Calculated properties

Experiment gives Tl4HgBr6 (P4/mnc) a volume of 32.29 Å³/atom (diffraction). r2SCAN+rVV10 predicts that Tl4HgBr6 (space group P4/mnc) has a mean atomic volume of 31.0 Å3/atom.

r²SCAN gives Pt9Mn2W (space group P4/mmm) a maximum spin moment within an atomic sphere of 4.17 Bohr magnetons.